| compound | symmetry | system | functional | remark | result | experiment |
|---|---|---|---|---|---|---|
| K2CAs2 | C2/m, No. 12 | - | r2SCAN meta-GGA | doubtful | average electron effective mass 1.19 m_e | - |
| Zr2Mn2Zn6CuHg | R3m, No. 160 | 2 + 2 superlattice | DFT (PBEsol) | - | formation energy -0.1 eV atom⁻¹ | - |
| BaAgBi | P63/mmc, No. 194 | - | r2SCAN meta-GGA | - | average volume per atom 34 Å³ per atom | volume = 32.17 Å³/atom (293 K, diffraction) |
| MnVFeSi | F-43m, No. 216 | 1 + 1 superlattice | DFT-LDA | not the ground state | magnetization M 0.6 μ_B/atom | - |
| RhCu4 | I4/m, No. 87 | - | MACE-MPA-0 (machine-learned potential) | - | average volume per atom 13 Å³ per atom | - |
| CaYSeS | P4mm, No. 99 | 2 + 2 superlattice | rMS-RPBEl | doubtful: it includes the strain energy of another functional's geometry | formation energy -1.9 eV atom⁻¹ | - |
| HfTiZnN | P2/m, No. 10 | 1 + 1 superlattice | DFT (PBEsol) | - | formation energy -1.1 eV atom⁻¹ | - |
| Mo2RhNi | Pmmn, No. 59 | - | SevenNet-0 (machine-learned potential) | - | formation energy -0.2 eV atom⁻¹ | - |
| Ag3Al | Pmmn | - | r2SCAN meta-GGA | - | formation energy 0.0 eV atom⁻¹ | - |
| Ti2MoRu4Ag | P4/mmm, No. 123 | - | DFT-LDA | - | electronic density of states near the Fermi level (within about 0.4 eV) 0.685 states/eV per atom | - |
| NbMoS4 | R-3m | 2 + 2 superlattice | GFN1-xTB (tight binding) | doubtful: it relaxed to a cell whose proportions differ from the given one's by over 8% | average volume per atom 17 Å³ per atom | - |
| Li2LaBiSe4 | P2/m, No. 10 | - | DFT (PBEsol) | - | average volume per atom 24 Å³ per atom | - |
| Fe3CoPd2 | P2/m, No. 10 | - | r2SCAN meta-GGA | - | electronic density of states near the Fermi level (within about 0.4 eV) 0.514 states/eV per atom; spin polarisation near the Fermi level -52.39 %; maximum local spin moment 3.108 Bohr magnetons | - |
| ordered LiTa0.5Nb0.5O2 | P-6m2, No. 187 | 3 + 3 superlattice | HSE06 hybrid DFT | - | average volume per atom 9 Å³ per atom | - |
| ScPtPdCd | I-4m2, No. 119 | - | DFT (PBEsol) | - | average volume per atom 17 Å³ per atom | - |
| Li4AgAuSb2 | P-4m2, No. 115 | 2 + 2 superlattice | r2SCAN meta-GGA | - | average volume per atom 18 Å³ per atom | - |
| Zr2Ti2Ag | Cmmm, No. 65 | 1 + 1 superlattice | HSE06 hybrid DFT | - | computed E_gap 0.0 eV | - |
| ordered CuIn0.5Al0.5STe0.5Se0.5 | P1, No. 1 | 1 + 1 superlattice | optB88-vdW | - | hole effective mass mh* harmonically averaged over directions 0.318 m_e | - |
| MnCoPtAl | F-43m, No. 216 | - | DFT (PBEsol) | - | magnetization M 1.2 μ_B/atom | - |
| gallium selenide | - | ultrathin sheet, two layers, turned 180°, Se over Se | PBEsol+D3(BJ) | - | EA 3.8 eV | - |
| NbMoCN | P-3m1, No. 164 | 2 + 2 superlattice | HSE06 hybrid DFT | - | computed E_gap 0.0 eV | - |
| Co3Ni3Cu2 | Pmn21, No. 31 | 2 + 2 superlattice | EAM (force field) | - | GH 68.43 GPa; VRH Young's modulus 179.8 GPa; Poisson's ratio from the Hill-averaged bulk and shear moduli 0.313; vL (polycrystal) 5.333 km/s; transverse wave speed cT in a polycrystalline solid 2.780 km/s; Debye temperature from elastic constants 413.3 K | - |
| MoWCoNi | P4/mmm, No. 123 | 2 + 2 superlattice | DFT-LDA | - | magnetization M 0.0 μ_B/atom | - |
| InAu2Bi | Amm2, No. 38 | - | r2SCAN meta-GGA | - | formation energy -0.1 eV atom⁻¹ | - |